DFT results

We ran LDA on the (11-20) surface of ZnSiN2 [R3m] (7.6 Å film) and found that its calculated band gap is 1.3 eV.
We ran RPBE on ordered Sn<sub>0.5</sub>Ge<sub>0.5</sub>O<sub>2</sub>(100) surface [Cmmm, No. 65] (6.5 Å thick) and found that its ionization potential is 8.0 eV.
We ran HSE06@PBE on a sheet of BN [P-6m2] (1 layer) and found that its calculated band gap is 5.7 eV. Experimentally, BN (P-6m2) has an optical gap of 6.1 eV (film, 1 layer, 10 K, deep-UV reflectance and photoluminescence).
We ran GGA-PBEsol on N<sub>3</sub>TaW<sub>2</sub> [Pm, No. 6] and found that its density of states within about 0.4 eV of the Fermi level is 0.447 states/eV per atom.
When a neutral Ti-on-Pt antisite in half-Heusler TiPtSn [F-43m] (24-atom cell) is calculated with MS2, the net spin moment of the cell is 4 μB and the largest spin moment on one atom is 1.280 μB.
When neutral N at an interstitial site (N<sub>i</sub>) in Al<sub>6</sub>MoTi [C2/m, No. 12] (supercell size: 24 atoms) is calculated with GGA-PBE, the density of states within about 0.4 eV of the Fermi level is 0.362 states/eV per atom.
We ran GGA-PBE on HfPtGe2 [Pmn21] and found that its density of states within about 0.2 eV of the Fermi level is 0.388 states/eV per atom.
We ran PET-MAD-S 1.6 (machine-learned potential) on a neutral vacant Zr site (VZr) in AlB2-type B<sub>2</sub>Zr (B-rich limit, 24-atom supercell) and found that its defect formation energy is 1.9 eV.
We ran PBE+D3(BJ) on a sheet of BiSbTe<sub>3</sub> [R-3m, No. 166] (N = 3 layers) and found that its hole mass (harmonic mean over directions) is 0.608 m_e.
When Hf3WSi8 [Amm2] is calculated with GGA-PBEsol, the density of states within about 0.4 eV of the Fermi level is 0.406 states/eV per atom.
We ran LDA on a sheet of skippenite (Bi<sub>2</sub>Se<sub>2</sub>Te) (N = 2 layers) and found that its ionization potential is 5.7 eV.
When neutral interstitial N (N<sub>i</sub>) in HfMoN<sub>2</sub> [P-6m2, No. 187] (supercell size: 36 atoms) is calculated with revPBE, the density of states within about 0.4 eV of the Fermi level is 0.444 states/eV per atom.